First-principles data

PBEsol+D3 predicts that Cd2AsI in I-42d (on the lattice of Cd2AsBr) (remark: without LO-TO splitting) has a highest-frequency Γ mode without LO–TO splitting of 295 cm-1.
r²SCAN-L predicts that Ta6Ge2P in P-62m, No. 189 has a computed energy gap of 0.0 eV.
r2SCAN predicts that TaIrGe in F-43m has a lowest optical phonon frequency at Γ (imaginary shown as negative) of 180.5 cm-1, a direction-averaged optical dielectric constant of 16.47, an isotropically averaged refractive index n(λ → ∞) of 4.058 and an optical anisotropy Δn (n_e − n_o) of 0.000.
HSE06 gives CrGeS2 in R-3m, No. 166 (remark: not the ground state) a volume of 20 A^3/atom.
r2SCAN gives Ti4SnN2O in P-6m2, No. 187 an enthalpy of formation of -1.7 eV atom⁻¹.
HSE06 predicts that Zr2TaSe4Te2 in C2/m, No. 12 has a mean density of states in a window of roughly ±0.4 eV centred on E_F of 0.312 states/eV per atom.
MACE-MPA-0 (machine-learned potential) gives beta-Y2Si2O7 in C2/m, No. 12 (+1% biaxial strain in the (001) plane) a volume of 14 A^3/atom. In experiments on unstrained Y2Si2O7 (C2/m), the volume is 12.91 Å³/atom (100 K, diffraction).
optPBE-vdW predicts that W4VRu intermetallic in P4/mmm, No. 123 has a computed energy gap of 0.0 eV.
LDA predicts that NaCa2SbO in P4/mmm, No. 123 has a G_H of 50.04 GPa, a Hill-averaged Young's modulus of 118.8 GPa, an elastic tensor component C11 of 131.5 GPa, an elastic tensor component C12 of 38.29 GPa and an elastic tensor component C13 of 27.13 GPa.
B1WC predicts that the zirconium titanium hafnium oxide ZrTiHf2O8 in Immm, No. 71 (on the lattice of ZrTiGe2O8) has a computed energy gap of 4.4 eV.
MACE-MPA-0 (machine-learned potential) predicts that SrCaCu2Ga2 intermetallic in P-3m1, No. 164 has a lowest optical phonon frequency at Γ (imaginary shown as negative) of 67.53 cm-1.
PBEsol predicts that the calcium gold phosphide CaAu2P4 in I4/mmm, No. 139 (remark: without LO-TO splitting) has a highest-frequency Γ mode without LO–TO splitting of 445 cm-1.
v2-sregTM gives WNbSiGe in Pmm2 a mean density of states in a window of roughly ±0.2 eV centred on E_F of 0.549 states/eV per atom.
r²SCAN+rVV10 predicts that CaPd2Al intermetallic in Pmmn, No. 59 (remark: doubtful: it includes the strain energy of another functional's geometry) has an enthalpy of formation of -0.8 eV atom⁻¹.
PBEsol+D3 predicts that BiSbAs2 in R3m, No. 160 (remark: doubtful) has an average v_F of 5.784 10⁵ m/s.
HSE06 predicts that Y2ZrScP2 in Immm (-0.8% biaxial strain in the (001) plane) has a computed energy gap of 0.0 eV.
PET-OMat-S+D3(BJ) (machine-learned potential) gives AlPSnS in P3m1, No. 156 an elastic tensor component C44 of 15.43 GPa and a Hill-averaged Poisson ratio of 0.214.
PBEsol gives Ba4RhAsBrCl in P2/m, No. 10 (-1% uniaxial strain along [010]) a computed energy gap of 0.7 eV.
WC predicts that ordered Mg0.5Zn0.5Sr in Fm-3m, No. 225 has a computed energy gap of 0.0 eV.
BEEF-vdW gives LaHf2CoIr intermetallic in Cmcm, No. 63 an enthalpy of formation of -0.5 eV atom⁻¹.
r2SCAN predicts that CuAg8 intermetallic in I4/mmm, No. 139 has a mass density of 10.25 g/cc, a mean nearest-neighbour (NN) spacing of 2.817 Å and a mean Cu-site bond distance (CN = 12) of 2.835 Å.
PBEsol gives Zn7Al intermetallic in Fm-3m, No. 225 a mean density of states in a window of roughly ±0.2 eV centred on E_F of 0.277 states/eV per atom, a G_H of 30.47 GPa, a Hill-averaged Young's modulus of 81.86 GPa, an elastic tensor component C11 of 151.6 GPa, an elastic tensor component C12 of 54.94 GPa and an elastic tensor component C44 of 22.17 GPa.
HSE06 gives the barium lanthanum vanadium oxide Ba2LaVO6 in Fm-3m, No. 225 a computed min. direct gap of 3.009 eV.
PBEsol gives CaTl2I4 in C2/m (at 1 GPa) a lowest optical phonon frequency at Γ (imaginary shown as negative) of 22.73 cm-1, a direction-averaged optical dielectric constant of 5.599 and an isotropically averaged refractive index n(λ → ∞) of 2.366.
HSE06 predicts that TaCu2In in Fm-3m (+2% biaxial strain in the (110) plane) has a computed energy gap of 0.0 eV.
r2SCAN gives Al3B2As4Sb in R3m a unit cell dimension a of 3.837 Å, a c-axis length of 47.93 Å, a mass density of 4.272 g/cc and a mean nearest-neighbour (NN) spacing of 2.274 Å.
r2SCAN gives TiIr2 intermetallic in Cmmm, No. 65 a mean density of states in a window of roughly ±0.2 eV centred on E_F of 0.571 states/eV per atom.
PET-OMAD-S (machine-learned potential) predicts that GaAlIn2SbAs3 in Pmm2 has an enthalpy of formation of -0.2 eV atom⁻¹.
HSE06 gives Cd2Ge2AsP3 in C2, No. 5 a computed energy gap of 1.4 eV.
r2SCAN gives double perovskite Sr2AlTaO6 in Fm-3m (+1% biaxial strain in the (110) plane) a lowest optical phonon frequency at Γ (imaginary shown as negative) of 39.96 cm-1, a direction-averaged optical dielectric constant of 4.013 and an isotropically averaged refractive index n(λ → ∞) of 2.003.
PBEsol predicts that MgHg4STe4 in Imm2 has an incompressibility of 43 GPa.
r2SCAN predicts that AcInSe2 in R-3m has a lowest optical phonon frequency at Γ (imaginary shown as negative) of 36.08 cm-1, a direction-averaged optical dielectric constant of 7.161 and an isotropically averaged refractive index n(λ → ∞) of 2.676.